First-principles data

Q: What does HSE give for Mg2Cd2ZnS5 (space group Imm2, orthorhombic)?
A: The mean atomic volume is 23.2 Å^3/atom.

Q: What does r²SCAN give for CaLa2Ni2 (space group Cmmm, orthorhombic)?
A: The mean atomic volume is 26.7 Å^3/atom.

Task: estimate the GGA-PBEsol result for Co2Pt3 (space group Fmmm, orthorhombic) (remark: doubtful: it relaxed to a cell whose proportions differ from the given one's by over 8%).
Answer: mean atomic volume 13.4 Å^3/atom

Task: estimate the PET-OMat-S+D3(BJ) (machine-learned potential) result for BaCuBiTe3 (space group P21/m, monoclinic).
Answer: mean atomic volume 32.5 Å^3/atom

Task: estimate the GGA-PBEsol result for MnFe3Co10 (space group Pm, monoclinic) (remark: doubtful).
Answer: mean atomic volume 10.3 Å^3/atom

Q: What does EAM (force field) give for NiCu4Al2 (space group Cm, monoclinic)?
A: The mean atomic volume is 13.3 Å^3/atom.

Q: What does HSE give for YRhTe (space group F-43m, cubic)?
A: The mean atomic volume is 22.6 Å^3/atom.

Q: What does r²SCAN give for MoCo3Al2 (space group P4/mmm, tetragonal)?
A: The mean atomic volume is 11.7 Å^3/atom.

Q: What does PET-OMat-S (machine-learned potential) give for Ta3W3Mo2 (space group Immm, orthorhombic)?
A: The mean atomic volume is 16.8 Å^3/atom.

Q: What does r²SCAN give for Au2Ag3 (space group R-3m, rhombohedral)?
A: The mean atomic volume is 17.4 Å^3/atom.

Task: estimate the GGA-PBEsol result for HfSbTe (space group Immm, orthorhombic).
Answer: mean atomic volume 24.5 Å^3/atom

Task: estimate the r2SCAN+D3(BJ)-ATM result for Ag2Se (space group Pnma, orthorhombic).
Answer: mean atomic volume 20.1 Å^3/atom
In the lab, Ag2Se (P212121) shows a volume of 19.86 Å³/atom (290 K, diffraction).

Q: What does GGA-PBEsol give for Y2TeSe (space group P4mm)?
A: The mean atomic volume is 25.6 Å^3/atom.

Task: estimate the r²SCAN result for TaTi2C3 (space group P-3m1, trigonal).
Answer: mean atomic volume 10.5 Å^3/atom

Q: What does PET-MAD-S 1.6 (machine-learned potential) give for Na4MoN2O2 (space group P-1, triclinic)?
A: The mean atomic volume is 14.9 Å^3/atom.

Task: estimate the MACE-MPA-0 (machine-learned potential) result for Fe2Co3Ni2 (space group C2/m, monoclinic).
Answer: mean atomic volume 11.2 Å^3/atom

Task: estimate the GGA-PBEsol result for Al2InGa5As7Sb (space group Pm).
Answer: mean atomic volume 24.3 Å^3/atom

Q: What does r²SCAN give for La2Rh2Au (space group Cmmm, orthorhombic)?
A: The mean atomic volume is 23.2 Å^3/atom.

Task: estimate the MACE-MPA-0 (machine-learned potential) result for PdAuAl4 (space group P4/mmm, tetragonal).
Answer: mean atomic volume 18.0 Å^3/atom

Task: estimate the PET-OMat-S+D3(BJ) (machine-learned potential) result for vacancy-ordered double perovskite Rb2SnBr6.
Answer: mean atomic volume 34.1 Å^3/atom

Q: What does HSE give for Si8P7N (space group Cm)?
A: The mean atomic volume is 19.1 Å^3/atom.

Task: estimate the HSE06+D3(BJ) result for CuAlSe2 (space group C2, monoclinic).
Answer: mean atomic volume 19.9 Å^3/atom
As measured, CuAlSe2 (I-42d) has a volume of 21.54 Å³/atom (diffraction).

Task: estimate the GGA-PBEsol result for Nb2O5 (space group P-1, triclinic) (remark: doubtful: it relaxed to a cell whose proportions differ from the given one's by over 8%).
Answer: mean atomic volume 13.9 Å^3/atom
In the lab, Nb2O5 (C2/c) shows a volume of 11.91 Å³/atom (diffraction).

Q: What does r²SCAN give for Ba2SrAlO (space group P4/mmm, tetragonal)?
A: The mean atomic volume is 31.1 Å^3/atom.

Q: What does r²SCAN give for MnFe11Ir4 (space group Pm-3m, cubic)?
A: The mean atomic volume is 12.9 Å^3/atom.

Q: What does r²SCAN give for Hg2Zn3SeTe4 (space group R3m)?
A: The mean atomic volume is 30.0 Å^3/atom.

Q: What does PET-MAD-S 1.6 (machine-learned potential) give for Pd8Ag (space group C2/m)?
A: The mean atomic volume is 15.2 Å^3/atom.

Task: estimate the vdW-DF-C09 result for SrPd2As2P2 (space group Immm, orthorhombic).
Answer: mean atomic volume 21.4 Å^3/atom

Q: What does vdW-DF3-opt2 give for AlBNP (space group P3m1)?
A: The mean atomic volume is 11.6 Å^3/atom.

Task: estimate the MACE-MPA-0 (machine-learned potential) result for Ta3Nb2W5 (space group P2/m, monoclinic).
Answer: mean atomic volume 17.0 Å^3/atom

Q: What does MACE-MPA-0 (machine-learned potential) give for SnGe (space group P63/mmc, hexagonal)?
A: The mean atomic volume is 28.8 Å^3/atom.

Task: estimate the r²SCAN result for Fe2Ge (space group P-62m, hexagonal).
Answer: mean atomic volume 12.5 Å^3/atom